KAlTe2 [C2/c] by PBEsol+D3(BJ) -> calculated energy band gap 2.16 eV
Hg2ZnS3 [Cmc2_1], (010) facet, film 7.0 angstroms in thickness by optB88-vdW -> calculated energy band gap 1.13 eV
Ni3GeSi, (11-20) film, about 8 Å thick (on the ordered crystal's own axes), with Ti for the outermost Ge by HSEsol -> calculated energy band gap 0.00 eV
Tl2TiO3 [Pnma], (100) surface, 12.6 Å film by N12-SX (remark: doubtful: the cells may differ in a second way, such as a distortion that only some of them made, so their differences needn't come from the stated change) -> calculated energy band gap 3.39 eV
Sr4Ca3 [I4/mmm], (110) facet, film 9.7 angstroms in thickness by hybrid DFT (HSE06) -> calculated energy band gap 0.00 eV
LuCuIn [P-62m], (10-10) facet, film 18.9 angstroms in thickness by DFT-PBEsol -> calculated energy band gap 0.00 eV
Sc5ZrRh6 [Cmmm], (010) facet, film 20.2 angstroms in thickness by DFT (r2SCAN) -> calculated energy band gap 0.00 eV
ThPt2B2C [I4/mmm], (100) surface, 3.8 Å film by hybrid DFT (HSE06) -> calculated energy band gap 0.00 eV; vs measured: bulk ThPt2B2C (LuNi2B2C type, I4/mmm): band gap = 0 eV (a metal, no gap)
Ta2Ni3Rh [Amm2] by vdW-DF2 -> calculated energy band gap 0.00 eV
Ti3SnO8 [P2] by GW (G₀W₀@r2SCAN) -> calculated energy band gap 4.04 eV
MgCuSb [P6_3mc], (10-10) facet, film 15.0 angstroms in thickness by hybrid DFT (HSE06) -> calculated energy band gap 0.00 eV
ordered Hf0.75Ti0.25As [P3m1] by hybrid DFT (HSE06) -> calculated energy band gap 0.00 eV
Mn3Fe4Co [Pmm2] by PBEsol+DMFT -> calculated energy band gap 0.00 eV
Mg3Y3AuCu2 [P-62m], (10-10) surface, 19.2 Å film by hybrid DFT (HSE06) -> calculated energy band gap 0.00 eV
Pt16BiSb [C2/m] by DFT (r2SCAN) -> calculated energy band gap 0.00 eV
zinc-blende InSb [F-43m] by hybrid DFT (HSE06) -> calculated energy band gap 0.25 eV; vs measured: band gap = 0.16 eV
Sc2SbSe [Pnma] by HISS -> calculated energy band gap 0.00 eV
NbRh [P4/mmm], (101) facet, film 9.1 angstroms in thickness by DFT-PBEsol -> calculated energy band gap 0.00 eV; vs measured: bulk NbRh (L1_0, P4/mmm): band gap = 0 eV (a metal, no gap)
AuCu3-type Pu3Ga, (111) facet, film 5.1 angstroms in thickness by DFT (LDA) (remark: not the ground state) -> calculated energy band gap 0.00 eV
Te2AsPS [C2/m] by DD-r2SCANH -> calculated energy band gap 0.64 eV
Al3GaNPAs2 [Cm] by r2SCAN0 -> calculated energy band gap 2.23 eV
Pd8Zn2As [Immm] by r2SCAN+SOC -> calculated energy band gap 0.00 eV
ScFe4Si2 [P42/mnm], (001) surface, 5.6 Å film by hybrid DFT (HSE06) -> calculated energy band gap 0.00 eV
SrMg3SnN4 [Cm] by DFT-PBEsol -> calculated energy band gap 0.91 eV
NaBa2O6At [Fm-3m] by DFT (LDA) -> calculated energy band gap 0.74 eV
lead iron tantalate [I4/m], (100) facet, film 5.6 angstroms in thickness by PBEsol+DMFT (remark: not the ground state) -> calculated energy band gap 3.19 eV
TiTaB3 [Cmcm], (001) surface, 9.2 Å film by hybrid DFT (HSE06) -> calculated energy band gap 0.00 eV
KRhSe2 [R3m] by DFT (r2SCAN) -> calculated energy band gap 1.04 eV
CoAg [P3m1], (11-20) surface, 4.0 Å film by hybrid DFT (HSE06) -> calculated energy band gap 0.00 eV
MgLaNO [Pmc21] by B1WC -> calculated energy band gap 2.01 eV
HfSeTe [P21/m] by rev-vdW-DF2 -> calculated energy band gap 0.00 eV
Pd4Cu3Sn2 [C2/m] by mTASK -> calculated energy band gap 0.00 eV